First-principles data

With r2SCAN+SOC, we obtain for In2AlPAs2 (10-10) (space group P-3m1) (10.0 Å slab) a work function of 4.4 eV.
With hybrid DFT (HSE06), we obtain for HfTa5C6 (space group P-3m1) a density of states within about 0.4 eV of the Fermi level of 0.253 states/eV per atom.
With BEEF-vdW, we obtain for CaPtGa2 (001) (space group Cmcm) (10.4 Å slab) (remark: doubtful: it includes the strain energy of another functional's geometry) a surface energy of 0.9 J/m2.
Calculations on WO3 (space group P21/m) with rev-vdW-DF2 yield a hole mass (harmonic mean over directions) of 1.754 m_e.
Calculations on Pt2Ag (11-20) (space group P-3m1) (12.4 Å slab) with hybrid DFT (HSE06) yield a work function of 4.9 eV.
With hybrid DFT (HSE06), we obtain for SrCaNCl (11-20) (space group R3m) (11.2 Å slab) an electron affinity of 1.3 eV.
Calculations on Ga_Si (site 2 of 2) in MoSi7C8 (space group I-4m2) (on 1 of 14 sublattice sites) with DFT (r2SCAN) yield a substitution energy of 0.8 eV.
With DFT (PBEsol), we obtain for TaW2Mo (space group P4mm) a volume of 16 Å³/atom.
With DFT (r2SCAN), we obtain for Li_Ni (site 1 of 2) in Ni3Au (space group I4/mmm) (6.67% Li doping) a density of states within about 0.4 eV of the Fermi level of 1.074 states/eV per atom, a spin polarisation near the Fermi level of -70.12 % and a largest spin moment on one atom of 0.654 μB.
Calculations on Sn substituting for Al (next to 3 Ag and 9 Al) in AgCu3Al3 (space group R3m) (8.33% Sn) with DFT (r2SCAN) yield a lattice constant a of 2.778 Å, a lattice constant c of 45.80 Å, a mean distance from the doped site to its 12 nearest neighbours of 2.874 Å and a change in volume per atom of 2.563 %.
With hybrid DFT (HSE06), we obtain for Cd2Zn5S5Te2 (space group R3m) a lattice constant a of 4.078 Å and a lattice constant c of 70.07 Å.
Calculations on YFe4Si2 (100) (space group P42/mnm) (3.5 Å slab) with DFT (PBEsol) (remark: doubtful) yield a spin polarisation near the Fermi level of -3.12 %.
Calculations on a thin film exposing the (10-11) face of Fr2BiF6 (about 8 Å thick, orientation given in the ordered crystal's axes, with chlorine in place of the outermost fluorine) with HISS yield a density of states within about 0.2 eV of the Fermi level of 0.172 states/eV per atom.
With DFT (LDA), we obtain for Rb2HgGeSe4 (100) (space group I-4) (7.7 Å slab) an electron affinity of 3.9 eV.
With rMS-RPBEl, we obtain for neutral Vac_O (next to 1 Al, 1 Mn and 1 W) in Al2MnWO8 (space group Cmmm) (periodic cell with 48 atoms) a net spin moment of the cell of 12 μB and a largest spin moment on one atom of 3.527 μB.
With HSE03, we obtain for KNaGe2As2 (11-20) (space group P3m1) (5.7 Å slab) an electron affinity of 2.4 eV.
With DFT (r2SCAN), we obtain for neutral Vac_Co in ZrCoPt2 (space group P4/mmm) (32-atom cell, μi = μi(pure element)) a formation energy of 0.9 eV.
Calculations on Cs2AuCdO (space group P21/m) with DFT (r2SCAN) yield a volume of 31 Å³/atom.
Calculations on Fe2AlB2 (space group Cmmm) with optB88-vdW yield a density of states within about 0.4 eV of the Fermi level of 0.499 states/eV per atom, a spin polarisation near the Fermi level of -2.27 % and a largest spin moment on one atom of 1.172 μB. Measurements on it find an ordered moment of 1.19 μB (powder, for Fe, 2 K, saturation magnetization per Fe atom).
With PBEsol+D3(BJ), we obtain for a (100)-oriented surface of AgInS2 (silver indium disulfide) (space group Pmn21) (10.3 Å slab) a calculated smallest direct gap of 0.857 eV. Measurements on bulk AgInS2 (I-42d) find a band gap of 1.87 eV (300 K).
With hybrid DFT (HSE06), we obtain for RbMnO6I (space group P312) a calculated widest gap near the Fermi level of 3.537 eV, a calculated gap between filled and empty levels of 3.537 eV and a largest spin moment on one atom of 2.958 μB.
With PBE0@PBE, we obtain for a two-dimensional (2D) nanosheet of WMoTe3Se (remark: doubtful) an electron affinity of 3.1 eV.
Calculations on Pb3SnS4 (space group R-3m) with hybrid DFT (HSE06) yield a lattice constant a of 4.193 Å, a lattice constant c of 41.09 Å, a density of 6.914 g/cm³, a mean distance to the nearest neighbour of 2.957 Å and a shortest distance between two atoms of 2.922 Å.
Calculations on neutral Vac_La in La2RhNi8Al (space group Cmmm) (36-atom cell, μi = μi(pure element)) with OFR2 (remark: doubtful: it includes the strain energy of another functional's geometry) yield a formation energy of 4.8 eV.
Calculations on Ca2Au3Zn6 (10-10) (space group P-62m) (13.2 Å slab) with DFT (PBEsol) (remark: doubtful) yield a density of states within about 0.2 eV of the Fermi level of 0.362 states/eV per atom.
Calculations on fcc cobalt metal (111) (6.0 Å slab) with DFT (PBEsol) yield a mean distance to the nearest neighbour of 2.422 Å, a distance between the film's outermost nuclei of 3.934 Å and a shortest distance between two atoms of 2.422 Å.
Calculations on Sr substituting for K (site 3 of 3) in K3NaZn2Sn2 (space group Pm) (1 in 12) with r2SCAN+rVV10 yield a calculated widest gap near the Fermi level of 0.251 eV and a calculated gap between filled and empty levels of 0.000 eV.
With PET-OMat-S (machine-learned potential), we obtain for Sc_Ti in TiTaWAl (space group F-43m) (on 1 of 8 sublattice sites) a substitution energy of 0.3 eV.
With DFT (r2SCAN), we obtain for the (110) surface of NaCdAs (space group F-43m) (13.8 Å film) a surface energy of 0.4 J/m2.
Calculations on Hg2NbF6 (10-10) (space group P-31m) (8.7 Å slab) with DFT (r2SCAN) yield a calculated band gap of 0.0 eV.
Calculations on neutral O_i in Sn3Se4 (space group R-3m) (Se-rich case, periodic cell with 28 atoms) with vdW-DF-C09 (remark: doubtful: it includes the strain energy of another functional's geometry) yield a formation energy of 0.0 eV.
Calculations on Au_Cu (14-fold site) in WRuCu2Al6 (space group C2) (on 1 of 6 sublattice sites) with hybrid DFT (HSE06) yield a density of states within about 0.4 eV of the Fermi level of 0.345 states/eV per atom.